Simulation summary

At the BEEF-vdW level, Lu5Ge3 [P63/mcm] shows an enthalpy of formation of -0.74 eV/atom. As measured, it has a formation enthalpy of -744.8 kJ/mol (298.15 K).